At the PBE+D3(BJ) level, ordered HgSe0.5Te0.5 in P3m1 shows a lowest zone-center optical phonon frequency (negative if imaginary) of 13.03 cm⁻¹. Experimentally, CdTe (F-43m) has a band gap of 1.44 eV (298 K). According to GGA-PBE, zinc-blende cadmium telluride in F-43m has a theoretical E_g (direct) of 0.664 eV. According to HSE06 hybrid DFT, WMo3Se2Te6 in P3m1 has a theoretical electronic band gap of 0.6 eV. Experiment gives HfC (Fm-3m) a formation enthalpy of -219 kJ/mol (NaCl type). According to PET-OMAD-S (machine-learned potential), rock-salt HfC in Fm-3m has an enthalpy of formation of -1.0 eV per atom. At the MACE-MPA-0 (machine-learned potential) level, CeRu4P12 in Im-3 (remark: without LO-TO splitting) shows a highest-frequency Γ mode without LO–TO splitting of 411 cm⁻¹. In experiments on unstrained C (Fd-3m), the volume is 5.67 Å³/atom (diffraction). According to r2SCAN meta-GGA, C in Fd-3m (-0.5% biaxial strain in the (001) plane) has a V/N of 6 Å^3/atom. At the GGA-PBEsol level, yttrium tantalate in P21 (+2% biaxial strain parallel to (001)) shows a maximum distance from Ta to its first-shell neighbors of 2.196 Å and a lattice strain perpendicular to the (001) planes of -1.766 %. In experiments on KTaO3 (perovskite type, Pm-3m), the density is 7.013 g/cm³ (X-ray cell volume). At the GGA-PBE level, potassium tantalate in Cmcm shows a D_calc of 4.340 g/cm³, an average nearest-neighbor distance ⟨d_NN⟩ of 2.040 Å, a unit-cell parameter a of 7.805 Å, a b of 9.054 Å, a lattice constant c of 5.805 Å and an average distance from the K site to its 4 nearest neighbors of 2.627 Å. At the GGA-PBE level, Pb2SnTiO6 in Fm-3m (-2.25% biaxial strain parallel to (001)) shows a hole eff. mass (directional harmonic avg.) of 0.444 m₀. At the GGA-PBE level, In2GaAlO6 in P-6m2 shows a unit-cell parameter a of 3.326 Å, a lattice constant c of 12.10 Å, a D_calc of 6.050 g/cm³ and an average nearest-neighbor distance ⟨d_NN⟩ of 1.982 Å. At the GGA-PBE level, Y2Fe3GeSi in Pmma shows a net magnetic moment μ of 0.6 Bohr magnetons per atom. According to SevenNet-l3i5 (machine-learned potential), ordered In0.25Ga0.75N in P-4m2 (+2.4% biaxial strain parallel to (001)) has a strain energy E_s of 8.482 meV atom⁻¹ and an average in-plane stress (tensile positive) of 4.327 GPa. According to GGA-PBEsol, an atomically thin sheet of gallium selenide (at the lattice parameters of GaS) has a lowest zone-center optical phonon frequency (negative if imaginary) of 53.45 cm⁻¹. At the GGA-PBEsol level, Li2GaVO4 in C2/m shows a theoretical electronic band gap of 0.0 eV. According to rev-vdW-DF2, YTaSe4 in P-6m2 has an enthalpy of formation of -0.9 eV per atom. At the GGA-PBEsol level, NiAl7 in C2/m (-2.25% biaxial strain in the (001) plane, other dimensions held) shows a strain energy E_s of 11.74 meV atom⁻¹ and an average in-plane stress (tensile positive) of -6.021 GPa. According to GFN1-xTB (tight binding), an atomically thin sheet of tungsten disulfide (-1% in-plane biaxial strain) has a theoretical electronic band gap of 2.3 eV. Experimentally, GeSb4Te7 (P-3m1) has a formation enthalpy of -135.32 kJ/mol, or -0.11687 eV/atom (layered tetradymite-like, 298 K, silver-saturated, extrapolated from 455-505 K, EMF of galvanic cells). At the rVV10 level, hexagonal GST-147 shows an enthalpy of formation of -0.1 eV per atom. At the r2SCAN meta-GGA level, LuS2 in P4/nmm shows an enthalpy of formation of -1.8 eV per atom. According to GGA-PBEsol, NbMo in Cmm2 has a V/N of 16 Å^3/atom. At the GGA-PBE level, ScInAl2N4 in I-4 shows a static dielectric constant of 11. At the GGA-PBEsol level, ordered InAs0.6Sb0.4 in I-4m2 (-0.8% biaxial strain parallel to (001)) shows a unit-cell parameter a of 4.405 Å, a lattice constant c of 31.44 Å, a D_calc of 5.674 g/cm³, an average nearest-neighbor distance ⟨d_NN⟩ of 2.694 Å, a d_min(Sb–first shell) of 2.783 Å and a maximum distance from Sb to its first-shell neighbors of 2.786 Å. At the LDA+U level, HfSnO4 in R-3m shows an effective mass of electrons of 0.36 m₀. Experiment gives unstrained HfCl4 (P2/c) a volume of 27.35 Å³/atom (diffraction). At the DFT-LDA level, hafnium tetrachloride in P2/c (+1% strain applied along the [100] axis) shows a V/N of 23 Å^3/atom. In experiments on unstrained La2O3 (P-3m1), the band gap is 5.5 eV. According to HSE06@PBE, hexagonal lanthanum oxide (-1.5% biaxial strain parallel to (0001)) has a theoretical electronic band gap of 5.8 eV. At the GGA-PBE level, gamma-titanium aluminide shows a V/N of 16 Å^3/atom. At the GGA-PBEsol level, Pb2SnNb3O9 in P-3m1 (-0.8% biaxial strain parallel to (0001)) shows a theoretical electronic band gap of 0.0 eV. At the PET-OMat-S (machine-learned potential) level, V2CN in P4/mmm shows a lowest zone-center optical phonon frequency (negative if imaginary) of 93.32 cm⁻¹. According to GLLB-SC, ilmenite-type zinc metastannate in R-3 (+2% biaxial strain parallel to (0001)) has an effective mass of electrons of 0.24 m₀. At the SevenNet-0+D3(BJ) (machine-learned potential) level, Pb3Zr2TiO9 in Pm (-1% biaxial strain parallel to (001)) shows a strain energy E_s of 1.559 meV atom⁻¹ and an average in-plane stress (tensile positive) of -1.684 GPa. According to RPBE, TaMoN2 in Pmm2 has a near-Fermi-level density of states (DOS, window half-width ≈ 0.2 eV) of 0.408 states/eV per atom and an average Fermi velocity of 4.235 10⁵ m/s. At the DFT-LDA level, SnSi2O6 in C2 shows an average distance from the Sn site to its 4 nearest neighbors of 1.927 Å.